Calculated properties

trigonal Se (P3221) (+2% biaxial strain in the (11-20) plane, other dimensions held) was studied in DFT (PBE), where its computed smallest direct gap equals 0.380 eV. In experiments on unstrained Se (P3221), the smallest direct gap is 1.95 eV (at an unstated temperature).
Cu2Co3 (C2/m, #12) (+1.6% biaxial strain in the (100) plane, other dimensions held) was studied in DFT (PBE), where its net magnetic moment μ equals 0.99 μB per atom.
An ultrathin sheet of ordered Mg0.5Cd0.5Cl2 (-1% uniaxial strain in its plane, at right angles to a shortest lattice vector) was studied in PBE+D3(BJ), where its IP equals 7.91 eV.
Within DFT (PBEsol), BC8 C is found to have a cell volume per atom of 5.6 Å³/atom. As measured, C (Fd-3m) has a volume of 5.67 Å³/atom (diffraction).